Calculated properties

* As1 Lu1 O8 P1 Y1 (I$\bar{4}$m2, #119): HSE06+BSE (remark: doubtful) electron–hole binding energy of the lowest direct excitonic state 1.084 eV, BSE refractive index at 589 nm 1.832
* La1 O4 Sc3 Se4 (C2, #5): LDA (remark: doubtful: it includes the strain energy of another functional's geometry) energy relative to the composition-weighted average of ScSeO and LaSeO in their Cmce forms 28.21 meV/atom
* Bi2OS2 (P4/nmm), +1% biaxial strain in the (001) plane: PET-MAD-S 1.6+D3(BJ) (machine-learned potential) cell volume per atom 21.9 Å³/atom
* Sb2SO6 (C2/c), -1.5% biaxial strain in the (010) plane: GGA-PBEsol frequency of the lowest Γ-point optical mode (negative values denote imaginary frequencies) 58.99 cm-1, mean electronic dielectric constant ε$_{∞}$ 4.862, mean long-wavelength refractive index 2.205
* BaSrCu2 (P4/mmm), on the lattice of BaSrZn2: HSE06 computed band gap 0.00 eV
* In1 Pd1 Y1 (P$\bar{6}$2m, #189): OFR2 cell volume per atom 21.2 Å³/atom
* Cd1 Mg2 O6 Zn3 (P3m1, #156), (10$\bar{1}$0) plane strained biaxially by +0.8%: LDA total energy per atom referenced to zero strain 1.343 meV/atom, average in-plane stress (tensile positive) 2.697 GPa
* Mg2Zn3S4Se (R3m): GGA-PBEsol frequency of the lowest Γ-point optical mode (negative values denote imaginary frequencies) 33.45 cm-1
* Al1 As2 B1 (P$\bar{4}$m2, #115), (001) plane strained biaxially by +0.5%: TM cell volume per atom 18.0 Å³/atom
* YZn2Ga2 (I4/mmm): WC cell volume per atom 17.7 Å³/atom
* Mg3In (P63/mmc): GGA-PBEsol intrinsic resistivity at 300 K 9.0 μΩ cm
* Ge1 Hg1 In2 Sr1 (I4mm, #107): GGA-PBEsol (remark: doubtful) DOS within ~0.2 eV of E$_{F}$ 0.316 states/eV per atom
* CoPtFe (Imm2): GGA-PBEsol frequency of the lowest Γ-point optical mode (negative values denote imaginary frequencies) 152.1 cm-1
* ordered Hf$_{0.5}$Zr$_{0.25}$Ti$_{0.25}$O$_{2}$ (Cmm2, #35), (001) plane strained biaxially by +2.4%: GGA-PBEsol cell volume per atom 12.4 Å³/atom
* Ca1 Mg2 Sb2 (P$\bar{3}$m1, #164): PET-OMat-S (machine-learned potential) cell volume per atom 28.9 Å³/atom; vs experimental value: volume 28.51 Å³/atom (diffraction)
* calcium fluorotitanate (CaTiF$_{6}$) (Fm$\bar{3}$m, #225), uniaxial strain ∥ [110]: +2%, transverse dimensions constant: r²SCAN static ε$_{r}$ 6.1
* Lu1 Ru1 Zn2 (I4/mmm, #139): GGA-PBEsol C$_{13}$ 103.9 GPa, C$_{33}$ 164.7 GPa, C$_{44}$ 73.26 GPa, directionally averaged bare plasma frequency 5.000 eV, bare in-plane plasma frequency ω$_{p}$,ab 5.230 eV, ω$_{p}$ ∥ c 4.505 eV
* Tl1 V2 (I4/mmm, #139), constrained to the Nb$_{2}$Tl lattice: optB88-vdW DOS within ~0.2 eV of E$_{F}$ 1.107 states/eV per atom, mean magnitude of the group velocity on the Fermi surface 2.602 10⁵ m/s
* PtCu2Al (I-4m2), on the lattice of PtNi2Al: HSE06 frequency of the lowest Γ-point optical mode (negative values denote imaginary frequencies) 117.8 cm-1
* Nb2 Ta1 Zr1 (Fm$\bar{3}$m, #225): LDA cell volume per atom 18.0 Å³/atom
* Ge2 Si2 Ta1 V1 (C2/m, #12): HSE06 computed band gap 0.00 eV
* Zr3MoRu2Si3 (Amm2): r2SCAN+D3(BJ) cell volume per atom 15.9 Å³/atom
* ordered SnP$_{0.5}$As$_{0.5}$ (R3m, #160): r²SCAN cell volume per atom 33.1 Å³/atom
* Hf2 S4 Se4 Ta1 V1 (C2/m, #12): r2SCAN+D3(BJ) cell volume per atom 22.3 Å³/atom
* ordered AlP$_{0.75}$Sb$_{0.25}$ (Amm2, #38), -3.6% strain applied along the [100] axis: r²SCAN lattice parameter a 3.847 angstrom, b-axis lattice constant 8.004 angstrom, unit-cell parameter c 11.48 angstrom, mass per unit volume 3.031 g/cm^3, mean NN distance 2.394 angstrom, shortest bond length from P to its first coordination sphere 2.355 angstrom
* Ag1 In1 La6 Zn4 (I4/mmm, #139), -2.4% strain applied along the [001] axis: r²SCAN cell volume per atom 27.3 Å³/atom
* ZrAuF6 (P-1): r2SCAN+rVV10+SOC cell volume per atom 14.8 Å³/atom
* O4 Sc4 Zr1 (I4/m, #87): GGA-PBEsol cell volume per atom 12.2 Å³/atom
* caesium nitrate (CsNO$_{3}$) (Pmmn, #59), (100) plane strained biaxially by -1%: SOGGA computed band gap 3.09 eV
* ordered CrS$_{1.5}$Se$_{0.5}$ (P3m1, #156): r2SCAN+D3(BJ) frequency of the lowest Γ-point optical mode (negative values denote imaginary frequencies) 24.33 cm-1
* Ag2 F6 Zr1 (P$\bar{3}$1m, #162): r²SCAN static ε$_{r}$ 8.5
* Al6 As1 P5 (C222, #21), +1.6% strain applied along the [010] axis: PET-MAD-S 1.6 (machine-learned potential) orientation-averaged phonon thermal conductivity at 300 K 50.30 W/(m·K), mean κ$_{lat}$ of the monoisotopic crystal at T = 300 K 50.30 W/(m·K)